DFT results

Calculations on HfZrPdPtSi2 [Pmc2_1] (-0.8% biaxial strain in the (010) plane) with PBEsol yield a volume of 15.7 Å³/atom.
With PBE, we obtain for Y2CdSe4 [P3m1] (at 1 GPa) a volume of 33.3 Å³/atom.
Calculations on Si7C [P3m1] with GFN1-xTB (tight binding) yield a volume of 19.3 Å³/atom.
Calculations on Pt2GeSi [Pmc2_1] with PBEsol yield a volume of 15.6 Å³/atom.
When PbF2 (Fm-3m) is measured, the volume is 17.38 Å³/atom (diffraction). Calculations on β-PbF2 with SCAN yield a volume of 16.7 Å³/atom.
With PET-OMAD-S (machine-learned potential), we obtain for Sb3GaPAs3 [Pmm2] a volume of 23.5 Å³/atom.
With optB88-vdW, we obtain for TiSiC2 [R3m] (+1% biaxial strain in the (0001) plane) a volume of 12.2 Å³/atom.
With r²SCAN, we obtain for VNbN2 [P3m1] (at 6 GPa) a volume of 11.7 Å³/atom.
With PBEsol, we obtain for TaW2 [Fmmm] (-1% uniaxial strain along [100]) a volume of 16.2 Å³/atom.
In the lab, LaAg (Pm-3m) shows a volume of 26.58 Å³/atom (diffraction). Calculations on LaAg [Pm-3m] with PET-OMAD-S (machine-learned potential) yield a volume of 26.7 Å³/atom.
Calculations on ZrTaGe2 [Pmmm] with PET-OMAD-S (machine-learned potential) yield a volume of 17.5 Å³/atom.
Calculations on Al3P2As [P3m1] with PET-MAD-S 1.6 (machine-learned potential) yield a volume of 21.3 Å³/atom.
With PBE, we obtain for Dy6Co6P17 [I-43m] a volume of 16.8 Å³/atom.
With PET-OMat-S (machine-learned potential), we obtain for Mn2SSe [R-3m] a volume of 17.5 Å³/atom.
Calculations on CdZnSnO4 [Imma] (-3% uniaxial strain along [100]) with LDA yield a volume of 12.3 Å³/atom.
With LDA, we obtain for MgCdZn2O4 [P3m1] a volume of 12.2 Å³/atom.
Calculations on BaCa2Sb2 [P-3m1] with PBE yield a volume of 39.9 Å³/atom.
With PBEsol, we obtain for SnSiO3 [Cm] a volume of 13.4 Å³/atom.
With PBEsol, we obtain for Cs5ClBr4 [I4/m] a volume of 45.3 Å³/atom.
As measured, Li4GeO4 (Cmcm) has a volume of 9.60 Å³/atom (diffraction). Calculations on Li4GeO4 [Cmcm] with PBEsol yield a volume of 9.6 Å³/atom.
Calculations on BaFe2PAs [I4mm] (+3% biaxial strain in the (110) plane) with SCAN yield a volume of 19.2 Å³/atom.
When ZnAu (Pm-3m) is measured, the volume is 15.48 Å³/atom (diffraction). With r²SCAN, we obtain for B2 ZnAu a volume of 15.7 Å³/atom.
Calculations on Pt6AgZn [P4/mmm] (+1% uniaxial strain along [100]) with PET-OMAD-S (machine-learned potential) yield a volume of 14.9 Å³/atom.
With PET-OMat-S+D3(BJ) (machine-learned potential), we obtain for Na2CaOF2 [P4/mmm] (-0.5% biaxial strain in the (001) plane) a volume of 16.4 Å³/atom.
Calculations on CdHgZn2S4 [P3m1] (-1% biaxial strain in the (10-10) plane) with Stillinger-Weber (force field) yield a volume of 22.0 Å³/atom.
Calculations on Mg2SnSiN4 [I-4] with MACE-MPA-0 (machine-learned potential) yield a volume of 12.6 Å³/atom.
When Mn2SiO4 (Pnma) is measured, the volume is 11.62 Å³/atom (diffraction). With PET-OMat-S (machine-learned potential), we obtain for Mn2SiO4 [Fd-3m] (remark: not the ground state) a volume of 10.9 Å³/atom.
With PBEsol, we obtain for NbW3CN3 [P3m1] a volume of 10.3 Å³/atom.
With PBE, we obtain for ZrTi [P-3m1] a volume of 20.4 Å³/atom.
Calculations on MgReSbBi [I4/mmm] (at 1 GPa) with PET-OMAD-S (machine-learned potential) yield a volume of 21.6 Å³/atom.
Calculations on SnBi2Te4 [I-4m2] (at 2 GPa) with PET-OMAD-S (machine-learned potential) yield a volume of 32.4 Å³/atom.
Calculations on TiVCN [P4/mmm] with WC yield a volume of 9.2 Å³/atom.